Simulation summary

| crystal | space group | case | theory | remark | result | experiment |
|---|---|---|---|---|---|---|
| L12 FeNi$_{3}$ | - | - | DFT (PBEsol) | - | density of states within about 0.4 eV of the Fermi energy 0.863 states/eV per atom; electron spin polarization in an energy window around E$_{F}$ -58.06 %; maximum local spin moment 2.876 μB | ordered moment = 2.75 μB (for Fe, neutron diffraction) |
| delta-Ni$_{2}$Al$_{3}$ | - | - | r2SCAN meta-GGA | - | density of states within about 0.4 eV of the Fermi energy 0.269 states/eV per atom | - |
| AgPd$_{2}$Ca$_{3}$ | #123 | neutral vacancy on the palladium sublattice (VPd), 24-atom cell | HSE06 hybrid DFT | - | density of states within about 0.4 eV of the Fermi energy 0.351 states/eV per atom | - |
| PtSTe | P21/m | neutral Pt vacancy, 24-atom cell | DFT (PBEsol) | - | density of states within about 0.4 eV of the Fermi energy 0.355 states/eV per atom | - |
| Al$_{3}$Np | #221 | niobium on the neptunium site (NbNp), 1 in 8 | HISS | not the ground state | density of states within about 0.4 eV of the Fermi energy 0.516 states/eV per atom; electron spin polarization in an energy window around E$_{F}$ 26.16 %; total spin moment m$_{s}$ of the cell 23.89 μB; maximum local spin moment 3.563 μB | - |
| CuNiWTi | #99 | zirconium on the titanium site (ZrTi), 25% Zr | DFT-LDA | doubtful: the average over energy may be far from the value at the Fermi level itself, and can even change the other way | density of states within about 0.4 eV of the Fermi energy 0.889 states/eV per atom | - |
| NbSrO$_{3}$ | #167 | neutral vacancy on the strontium sublattice (VSr), 40-atom cell | HSE06 hybrid DFT | doubtful | density of states within about 0.4 eV of the Fermi energy 0.205 states/eV per atom | - |
| Co$_{8}$WNb$_{2}$Ta | #156 | zirconium on the niobium site (ZrNb) (next to 12 Co, 1 Nb and 3 W), 1 in 6 | HISS | - | density of states within about 0.4 eV of the Fermi energy 0.702 states/eV per atom | - |
| RhRu$_{3}$ | #194 | platinum on the ruthenium site (PtRu), 1 in 18 | DFT (PBEsol) | - | density of states within about 0.4 eV of the Fermi energy 0.941 states/eV per atom | - |
| CaMg8 | I4/mmm | Li substituting for Mg (next to 1 Ca and 11 Mg), 1 in 24 | DFT (PBEsol) | - | density of states within about 0.4 eV of the Fermi energy 0.491 states/eV per atom | - |
| TiCaSb$_{2}$ | #166 | zirconium on the titanium site (ZrTi), 1 in 7 | DFT (PBEsol) | - | density of states within about 0.4 eV of the Fermi energy 0.466 states/eV per atom | - |
| TiVMoCo | P4mm | Cu substituting for Co, 1 in 8 | HSEsol | - | density of states within about 0.4 eV of the Fermi energy 0.514 states/eV per atom | - |